Computed values

| compound | space group | case | experiment | theory | result |
|---|---|---|---|---|---|
| Ti2Ru2CN | I-4m2 | - | - | PET-OMat-S (machine-learned potential) | bulk modulus 200 GPa |
| 2H-carborundum | P6_3mc | [0001] axis strained uniaxially by -1.5% | unstrained SiC (P63mc): volume = 10.34 Å³/atom (diffraction) | PBEsol | volume 10.2 Å³/atom |